How well do first-principles methods describe La3Ge3Cl2 (C2/m)?

Volume: calculated: r2SCAN+rVV10 25.88 Å³/atom | measured: 25.76 Å³/atom (diffraction)